First-principles data

CdCl2-type NiCl2 / AM05 (remark: it relaxed far from the starting structure) / calculated min. direct gap: 1.16 eV [measured: band gap 4.7 eV]
langbeinite-type Tl2Cd2S3O12 / revPBE+D3 (remark: D3 may have made this false) / formation energy from the elements: -1.34 eV/atom
Al2ZnO4 spinel / DFT-PBE (remark: the highest polar mode's) / zone-centre transverse optical phonon frequency: 622 cm^-1
α-SnS / PBE0 (remark: of the electrons alone, at long wavelengths) / refractive index n: 3.25 / birefringence magnitude: 0.217 [measured: SnS (Pnma): refractive index 3.6 (single crystal, doped, infrared reflectivity)]
monoclinic Nb2CuTl3Se12 (P21/c, No. 14) / DFT-PBE (remark: it relaxed far from the starting structure) / V/N: 29.2 Å³/atom [measured: volume 26.09 Å³/atom (175 K, diffraction)]
cubic YbTe (Fm-3m, No. 225) / RPBE (remark: the same as without the splitting, since it is a metal in RPBE) / highest Γ-point phonon frequency including LO-TO splitting: 99.8 cm^-1 [measured: zone-centre LO phonon 145 cm⁻¹ (IR)]
rock salt YS (Fm-3m, No. 225) / RPBE / V/N: 21.7 Å³/atom [measured: volume 20.65 Å³/atom (diffraction)]
orthorhombic ScGdO3 (Pnma, No. 62) / RPBE / local spin moment on Gd: 6.80 μB